Calculated properties

Nb2TaW6 (space group C2/m); r²SCAN+D3(BJ) (remark: doubtful: it includes the strain energy of another functional's geometry); ΔHf: -0.07 eV/atom
V4FeGe3 (space group I4/mcm); r²SCAN; ΔHf: -0.33 eV/atom
BiSbSe3 (space group Pmn21), free-standing 2D crystal, 1 layer; HSE06+D3(BJ) (remark: doubtful: it includes the strain energy of another functional's geometry); ΔHf: -0.15 eV/atom
Ga2LaPdRh (space group P4/nmm); PBEsol; ΔHf: -0.83 eV/atom
YRhAl4Ge2 (space group R-3m); PBEsol; ΔHf: -0.60 eV/atom
BrCoTe (space group Pmmn), free-standing 2D crystal, 1 layer; HSE06 (remark: doubtful: it includes the strain energy of another functional's geometry); ΔHf: -0.38 eV/atom
AlMoSb (space group I4mm); LDA (remark: doubtful: it includes the strain energy of another functional's geometry); ΔHf: -0.17 eV/atom
BaHfO8V2 (space group P-3m1); PBEsol; ΔHf: -2.91 eV/atom
Sb2SeTe2 (space group P2/m); rVV10; ΔHf: -0.15 eV/atom
ordered AlSb0.5As0.5 (space group Cmmm); r²SCAN; ΔHf: -0.35 eV/atom
Cs2KIrF6 (space group Fm-3m); optPBE-vdW (remark: doubtful: it includes the strain energy of another functional's geometry); ΔHf: -2.49 eV/atom
I3Ni (space group R-3); HSE06+D3(BJ) (remark: doubtful: it includes the strain energy of another functional's geometry); ΔHf: -0.62 eV/atom
β-silicon nitride; MACE-MPA-0 (machine-learned potential); ΔHf: -1.17 eV/atom [expt.: formation enthalpy = -828 kJ/mol (powder, 298.15 K, fluorine combustion calorimetry)]
Zn5SSe2Te2 (space group I-4m2); HSE06; ΔHf: -0.76 eV/atom
Sc2Al3InTe8 (space group C2/m); r²SCAN; ΔHf: -0.73 eV/atom
As2K4Zn (space group R-3m); revTPSS; ΔHf: -0.44 eV/atom
Fr2O4TaTl (space group Imm2); LDA; ΔHf: -2.24 eV/atom
Mo3Ta4 (space group R3m); HSE06 (remark: doubtful: it includes the strain energy of another functional's geometry); ΔHf: -0.11 eV/atom
Cs2GePbSb2 (space group Cm); BEEF-vdW (remark: doubtful: it includes the strain energy of another functional's geometry); ΔHf: -0.27 eV/atom
Au2CaCuIn3Y2 (space group Amm2); PBEsol; ΔHf: -0.68 eV/atom
HfO4W (space group Cmmm); r²SCAN; ΔHf: -2.75 eV/atom
C3Cu2S3 (space group P-1); HSE06; ΔHf: 0.01 eV/atom
niobium disulphide (space group R-3m); r²SCAN+rVV10 (remark: doubtful: it includes the strain energy of another functional's geometry); ΔHf: -1.20 eV/atom [expt.: NbS2 (phase not stated): formation enthalpy = -356 kJ/mol, or -1.23 eV/atom (298.15 K)]
Hf5RhSb2 (space group I4/mcm); r²SCAN+SOC (remark: doubtful: it includes the strain energy of another functional's geometry); ΔHf: -0.61 eV/atom